Q: What does SevenNet-l3i5 (machine-learned potential) give for Li2CdZnF6 (R3) (-0.5% biaxial strain in the (11-20) plane)?
A: The E_strained − E_unstrained is 0.161 meV per atom and the average of the two in-plane principal stresses (tension taken as positive) is -0.445 GPa.

Task: estimate the r2SCAN result for Pb3S2Se (I4/mmm) (uniaxial [001] strain of +0.5%).
Answer: mean atomic volume 28 A^3/atom

Task: estimate the HSE06@PBE result for tin nitride (I-43d).
Answer: calculated Eg 1.0 eV
Experiment gives Sn3N4 (Fd-3m) a band gap of 1.6 eV (powder, soft X-ray absorption and emission spectroscopy).

Task: estimate the LDA result for a 2D sheet of Sn2VS6.
Answer: density of electronic states g(E) within roughly 0.2 eV on either side of the Fermi level 0.467 states/eV per atom, spin polarization around the Fermi energy 61.00 % and largest single-site spin moment (m_max) 0.708 Bohr magnetons

Task: estimate the PET-OMat-S (machine-learned potential) result for TiAl2 (Fm-3m).
Answer: polycrystalline longitudinal sound velocity 5.784 km s⁻¹, aggregate shear-wave velocity VS 2.313 km s⁻¹ and θD from elastic constants 287.9 K

Task: estimate the PET-OMat-S (machine-learned potential) result for titanium monosilicide (Cmmm).
Answer: mean atomic volume 15 A^3/atom

Task: estimate the PBEsol result for AlBN2 (Cm) (remark: doubtful).
Answer: direction-averaged hole mass mh (harmonic mean) 0.946 m0

Q: What does GFN1-xTB (tight binding) give for Ti3ZrO8 (C2/m) (under biaxial strain of +1% in the (001) plane)?
A: The mean atomic volume is 10 A^3/atom.

Q: What does LDA give for Hf4S7Se (P3m1) (under biaxial strain of -0.75% in the (0001) plane)?
A: The average electron effective mass is 0.45 m0.

Q: What does r2SCAN give for theta-tantalum nitride (under biaxial strain of -1.5% in the (0001) plane)?
A: The mean atomic volume is 11 A^3/atom.
When unstrained TaN (P-6m2) is measured, the volume is 10.78 Å³/atom (diffraction).

Q: What does PBE give for ZnCoOTe (R3m)?
A: The enthalpy of formation is -0.5 eV atom⁻¹.

Q: What does LDA give for AlScBN3 (P3m1)?
A: The calculated Eg is 2.6 eV.

Task: estimate the PBEsol result for TaVO4 (Cmc2_1).
Answer: a-axis length 3.518 Å, unit cell dimension b 16.01 Å, c lattice constant 4.887 Å, ρ_calc 7.139 g/cc and mean nearest-neighbor separation 1.928 Å

Task: estimate the r2SCAN result for Zn5Mg3S8 (Pm) (+2% (100) biaxial strain, out-of-plane dimension fixed).
Answer: average electron effective mass 0.21 m0

Task: estimate the PBEsol result for copper cobalt sulfide (Fd-3m) (under biaxial strain of +0.8% in the (001) plane).
Answer: density of electronic states g(E) within roughly 0.4 eV on either side of the Fermi level 0.514 states/eV per atom

Q: What does PET-OMat-S (machine-learned potential) give for InAuO2 (P6_3/mmc) (uniaxial [11-20] strain of -1.2%)?
A: The mean atomic volume is 15 A^3/atom.

Task: estimate the PBE+D3(BJ) result for 1T'-molybdenum ditelluride.
Answer: minimum first-shell distance around Te 2.700 Å and largest Te–ligand distance in the first coordination shell 2.804 Å

Task: estimate the PET-MAD-S 1.6 (machine-learned potential) result for Cu2AgSb (P3m1) (remark: without LO-TO splitting).
Answer: maximum zone-center phonon frequency (no LO-TO splitting) 209 cm⁻¹

Task: estimate the rev-vdW-DF2 result for IrRu3 (Pmm2).
Answer: density of electronic states g(E) within roughly 0.2 eV on either side of the Fermi level 0.805 states/eV per atom and average Fermi velocity 5.875 10⁵ m/s

Q: What does PBEsol give for zirconium titanate (R-3m) (pressure: 1.5 GPa)?
A: The mean atomic volume is 10 A^3/atom.

Q: What does PBE give for GaIn5N6 (P3m1) (uniaxial [0001] strain of +1%, laterally clamped)?
A: The mean nearest-neighbor separation is 2.132 Å, the minimum first-shell distance around In is 2.167 Å and the largest In–ligand distance in the first coordination shell is 2.218 Å.

Q: What does PBEsol give for beta-cobalt?
A: The θD from elastic constants is 540.8 K.
Measurements on Co (Fm-3m) find a Debye temperature of 410 K (cubic).

Q: What does r2SCAN give for W2O3S3 (Cmm2) (remark: doubtful: it includes the strain energy of another functional's geometry)?
A: The enthalpy of formation is -1.2 eV atom⁻¹.

Q: What does HSE06@PBE give for hafnium silicate (Pmmm) (pressure: 5 GPa)?
A: The calculated minimum vertical band gap is 3.916 eV.